First-principles data

Task: estimate the MS2 result for rhombohedral Al$_{2}$Cu$_{2}$Co in R3m, rhombohedral (ε$_{biax}$ = +2% in the (0001) plane).
Answer: net magnetization 0.3 μB/atom

Task: estimate the DFT-PBE result for trigonal ordered Sc$_{0.5}$Al$_{0.5}$N in P3m1, trigonal (at 9 GPa).
Answer: lowest optical-branch frequency at the BZ center (negative for an imaginary mode) 207.6 1/cm and average electronic part of the relative permittivity 5.854

Task: estimate the CHGNet 0.3.0 (machine-learned potential) result for cubic MgCNi$_{3}$ in Pm-3m, cubic.
Answer: volume per atom 11 Å³/atom

Task: estimate the PBE+D3(BJ) result for a two-dimensional crystal of Sb$_{2}$SSeI$_{2}$ (in-plane ε$_{xx}$ = ε$_{yy}$ = -1.5%).
Answer: ionisation energy 6.0 eV

Task: estimate the DFT-PBEsol result for ZrVWC2 in R3m.
Answer: volume per atom 12 Å³/atom

Q: What does DFT-PBE give for cubic AlCoMnMo in P-43m, cubic?
A: The volume per atom is 13 Å³/atom.

Task: estimate the DFT (r2SCAN) result for trigonal ScBiAu$_{2}$O$_{4}$ in P-3m1, trigonal.
Answer: theoretical band gap 1.5 eV

Task: estimate the GFN1-xTB (tight binding) result for a two-dimensional crystal of PtS$_{2}$ (in-plane ε$_{xx}$ = ε$_{yy}$ = +1%).
Answer: average electron effective mass 0.72 mₑ

Task: estimate the revPBE+D3(BJ) result for cubic SnHgAgMg in F-43m, cubic.
Answer: volume per atom 21 Å³/atom

Task: estimate the DFT-PBE result for rhombohedral ordered Mg$_{0.4}$Zn$_{0.6}$Te in R3m, rhombohedral.
Answer: ΔE$_{f}$ -0.6 eV/atom

Task: estimate the DFT-PBE result for Na2BiSbO6 in R3 (+2% biaxial strain in the (0001) plane).
Answer: theoretical lowest direct band-gap energy E$_{dir}$ 1.367 eV

Q: What does DFT-PBEsol give for quartz-type BPO4 in P3121?
A: The density is 3.022 g/cm³, the average distance from each atom to its closest neighbor is 1.476 Å, the lattice parameter along the a axis is 4.493 Å, the unit cell dimension c is 9.972 Å and the average B-site bond length (4 nearest neighbors) is 1.465 Å.
In experiments on it, the density is 3.05 g/cm³ (high-pressure trigonal, quartz form, experimental density) and a = 4.47, c = 9.926 Å (quartz type, single crystal, rotating crystal and Weissenberg).

Task: estimate the TPSS result for tetragonal TlTe in I4/mcm, tetragonal (remark: doubtful: it includes the strain energy of another functional's geometry).
Answer: ΔE$_{f}$ -0.3 eV/atom
Measurements on it find a formation enthalpy of -45 kJ/mol (at 298 K, by electromotive force measurements).

Task: estimate the PET-MAD-S 1.6+D3(BJ) (machine-learned potential) result for rhombohedral Bi$_{2}$S$_{3}$ in R-3m, rhombohedral ((0001) biaxial strain, ε$_{∥}$ = +1.5%, ε$_{⊥}$ = 0).
Answer: lowest optical-branch frequency at the BZ center (negative for an imaginary mode) 38.59 1/cm

Task: estimate the RPBE result for Au2ZnSnS4 in I-4 (remark: doubtful: it includes the strain energy of another functional's geometry).
Answer: ΔE$_{f}$ -0.2 eV/atom

Q: What does DFT-PBEsol give for ZrSi in Cmmm?
A: The density is 5.648 g/cm³, the average distance from each atom to its closest neighbor is 2.734 Å, the lattice parameter along the a axis is 3.888 Å, the b lattice parameter is 4.694 Å, the unit cell dimension c is 3.844 Å and the average Zr-site bond length (12 nearest neighbors) is 2.938 Å.
When ZrSi (B27 orthorhombic, Pnma) is measured, the density is 5.56 g/cm³.

Task: estimate the DFT-PBEsol result for ThCr2Si2-type Ni$_{2}$CeAs$_{2}$.
Answer: volume per atom 16 Å³/atom

Task: estimate the DFT (r2SCAN) result for orthorhombic Sn$_{4}$In$_{3}$Ag$_{5}$ in Pmm2, orthorhombic.
Answer: theoretical band gap 0.0 eV

Task: estimate the PET-MAD-S 1.6 (machine-learned potential) result for orthorhombic CdAu$_{2}$Pt$_{4}$Li in Pmmm, orthorhombic (ε$_{biax}$ = +1.2% in the (001) plane).
Answer: volume per atom 16 Å³/atom

Task: estimate the DFT-PBE result for hexagonal CdCo in P-6m2, hexagonal.
Answer: mean density of states in a window of roughly ±0.2 eV centred on E$_{F}$ 1.230 states/eV per atom, average electron speed at the Fermi level 2.480 10⁵ m/s, spin polarization ratio near the Fermi energy -73.89 % and largest on-site spin moment 1.578 μ_B

Q: What does DFT (LDA) give for 1T-TiTe2 in P-3m1 (-0.8% biaxial strain in the (0001) plane)?
A: The mean density of states in a window of roughly ±0.2 eV centred on E$_{F}$ is 0.510 states/eV per atom and the average electron speed at the Fermi level is 4.153 10⁵ m/s.

Q: What does MACE-MPA-0 (machine-learned potential) give for PbCaZr2O6 in P4/mmm (remark: without LO-TO splitting)?
A: The highest Γ-point phonon frequency is 774 1/cm.

Q: What does DFT-PBE give for monoclinic Mo$_{3}$CrN$_{2}$ in C2/m, monoclinic?
A: The ΔE$_{f}$ is -0.3 eV/atom.

Task: estimate the DFT-PBEsol result for tetragonal Li$_{4}$BN$_{2}$Cl in P4/mmm, tetragonal.
Answer: theoretical band gap 2.4 eV